When Na8MnO6 [P63cm] is calculated with r2SCAN, the largest on-site spin moment is 2.690 μB.
When PbBr2 [R-3m] (started as R-3m (form 1)) is calculated with GLLB-SC, the calculated bandgap energy is 4.48 eV. When PbBr2 (Pnma) is measured, the band gap is 4.1 eV (8 K, two-photon excitation spectroscopy).
We ran r2SCAN on Al2GaP3 [I-4m2] (on the lattice of GaAl2As3) and found that its elastic modulus C13 is 28.77 GPa, its elastic modulus C33 is 102.2 GPa, its elastic modulus C44 is 60.46 GPa, its Poisson's ratio from the Hill-averaged bulk and shear moduli is 0.149, its speed of sound (longitudinal, polycrystalline) is 6.728 km/s and its transverse elastic wave velocity in the polycrystal is 4.320 km/s.
We ran SevenNet-0 (machine-learned potential) on SnRuBa2O6 [Fm-3m] and found that its compression modulus is 138 GPa.
When Ta3NbC4 [P2/c] is calculated with PBEsol, the electronic density of states near the Fermi level (within about 0.4 eV) is 0.318 states/eV per atom and the ΔE vs. I4/mmm order is -0.875 meV atom⁻¹.
When α-cobalt sulfate (+2.4% biaxial strain in the (100) plane) is calculated with SevenNet-0 (machine-learned potential), the average volume per atom is 11.9 Å3/atom. When unstrained CoSO4 (Pnma) is measured, the volume is 11.45 Å³/atom (diffraction).
When L12-ordered Pt3Ni is calculated with rev-vdW-DF2, the compression modulus is 249 GPa.
When AlInPAs [Pmm2] is calculated with r2SCAN, the average volume per atom is 24.2 Å3/atom.
When Ru3W4Ta [Cmmm] (on the lattice of TaW4Mo3) is calculated with PBEsol, the calculated bandgap energy is 0.00 eV.
When Ga2Ag2Se3Te [P3m1] is calculated with PBE+D3(BJ), the ΔEf is -0.04 eV atom⁻¹.
When NbTaP2 [Pc] (+1.5% biaxial strain in the (001) plane) is calculated with LDA, the strain energy is 8.908 meV atom⁻¹ and the direction-averaged in-plane stress σip (positive for tension) is 6.313 GPa.
We ran PBE+D3(BJ) on TiSeTe [Pm] and found that its ρ is 5.987 g/cm3, its average distance from each atom to its closest neighbor is 2.607 angstrom, its unit-cell parameter a is 6.200 angstrom, its unit cell dimension b is 3.555 angstrom, its c lattice constant is 13.03 angstrom and its angle between the a and c axes of the conventional cell is 100.5 deg. In the lab, TiSeTe (CdI2 type, P-3m1) shows a density of 5.79 g/cm³ (X-ray diffraction).
We ran r2SCAN+rVV10 on NbWSe4 [P-6m2] (-4.5% uniaxial strain along [1-100]) and found that its mean lateral strain ε_lat is 1.080 %.
When hexagonal lanthanum oxide is calculated with PBE (remark: doubtful), the hole effective mass (harmonic mean over directions) is 2.105 m_e.
When L12 Fe3Pt [Pm-3m] (at 9 GPa) is calculated with RPBE, the calculated bandgap energy is 0.00 eV.
When scandium tantalate [P21] (+1% uniaxial strain along [100]) is calculated with PBE0, the calculated lowest direct bandgap is 5.432 eV.
We ran SevenNet-l3i5 (machine-learned potential) on MgCdZnTe3 [P3m1] (+1% biaxial strain in the (0001) plane) and found that its strain energy is 1.388 meV atom⁻¹ and its direction-averaged in-plane stress σip (positive for tension) is 0.658 GPa.
We ran r2SCAN+D3(BJ) on In8TeSSe6 [Cm] (+0.8% biaxial strain in the (100) plane) and found that its unit-cell parameter a is 34.51 angstrom, its unit cell dimension b is 4.074 angstrom, its c lattice constant is 7.044 angstrom, its ρ is 5.317 g/cm3, its average distance from each atom to its closest neighbor is 2.643 angstrom and its distance from indium to the closest atom in its first coordination shell is 2.558 angstrom.
When FeMnAs [P4/nmm] is calculated with PBEsol, the calculated bandgap energy is 0.00 eV.
When SiGe [P-6m2] (+1% uniaxial strain along [11-20]) is calculated with HSE06, the calculated lowest direct bandgap is 1.011 eV.
We ran LDA on Mn2FeSb [F-43m] (remark: doubtful) and found that its magnetization M is 0.75 Bohr magnetons per atom.
When Pb2Ti2P3F3 [Pmmm] (-4.5% biaxial strain in the (001) plane) is calculated with SevenNet-0 (machine-learned potential), the strain energy is 38.87 meV atom⁻¹ and the direction-averaged in-plane stress σip (positive for tension) is -8.289 GPa.
When Nb2TaN3 [Cm] is calculated with r2SCAN, the calculated bandgap energy is 0.00 eV.
We ran HSE06 on phoenicochroite (Pb2CrO5) (-0.8% uniaxial strain along [100]) and found that its calculated bandgap energy is 2.60 eV. When Pb2CrO5 (C2/m) is measured, the band gap is 2.4 eV (film, spectral photoconductivity).